{"compound": "B-tantalum pentoxide", "system": "+1.5% biaxial strain in the (001) plane, other dimensions held", "method": "evGW0@r2SCAN", "calculated lowest direct bandgap [eV]": 4.937, "observed": "unstrained Ta2O5 (Amm2): band gap = 4.0 eV (powder, diffuse reflectance)"}
{"compound": "C₆H₁₆Cu₂N₂O₁₂", "space_group": "P1̄", "system": "at 0.5 GPa", "method": "HSE06+D3(BJ)", "calculated lowest direct bandgap [eV]": 0.751}
{"compound": "BaCaPb", "space_group": "Pnma", "system": "at 4 GPa", "method": "HSE06", "calculated lowest direct bandgap [eV]": 0.622}
{"compound": "Zn2LaBiO6", "space_group": "R-3", "system": "+1.8% shear strain between [11-20] and [1-100]", "method": "r2SCAN", "calculated lowest direct bandgap [eV]": 2.163}
{"compound": "Sr₂MoO₅", "space_group": "I4mm", "method": "TPSS", "calculated lowest direct bandgap [eV]": 3.520}
{"compound": "paraguanajuatite (bismuth selenide)", "system": "+3% uniaxial strain along [1-100], other dimensions held", "method": "revM11", "calculated lowest direct bandgap [eV]": 5.356, "observed": "unstrained Bi2Se3 (tetradymite, R-3m): band gap = 0.27 eV (298 K)"}
{"compound": "Ba₄SbAsBr₂", "space_group": "I4̄m2", "method": "LDA", "calculated lowest direct bandgap [eV]": 0.626}
{"compound": "GeSi₄", "space_group": "I4₁/amd", "method": "r2SCAN", "calculated lowest direct bandgap [eV]": 0.659}
{"compound": "AgYS₂", "space_group": "R3m", "method": "SCAN", "calculated lowest direct bandgap [eV]": 2.706}
{"compound": "Ba2SiTeSe3", "space_group": "P21/m", "method": "HSE12", "calculated lowest direct bandgap [eV]": 3.004}
{"compound": "Sr2Te3", "space_group": "P-1", "system": "on the lattice of Sr2Se3", "method": "HSE06", "calculated lowest direct bandgap [eV]": 0.899}
{"compound": "InGa₃P₂Sb₂", "space_group": "Cmm2", "system": "+1.5% uniaxial strain along [100]", "method": "B3PW91", "calculated lowest direct bandgap [eV]": 0.853}
{"compound": "Ba₃W₂O₉", "space_group": "R3̄m", "system": "at 6 GPa", "method": "HSE06", "calculated lowest direct bandgap [eV]": 4.277}
{"compound": "In₃Al₂B₃P₈", "space_group": "P222", "method": "M08-HX", "calculated lowest direct bandgap [eV]": 3.143}
{"compound": "chalcopyrite-type zinc tin antimonide", "system": "-3% biaxial strain in the (110) plane, other dimensions held", "method": "HSE06", "calculated lowest direct bandgap [eV]": 0.701, "strain energy [meV atom⁻¹]": 21.87, "mean in-plane stress (negative in compression) [GPa]": -3.929, "observed": "unstrained ZnSnSb2 (I-42d): band gap = 0.4 eV"}
{"compound": "PbWO₄ (lead tungstate)", "space_group": "I4₁/a", "system": "on the lattice of CaWO4", "method": "HSE06", "calculated lowest direct bandgap [eV]": 3.794, "observed": "unstrained PbWO4 (scheelite, I41/a): band gap = 3.9 eV"}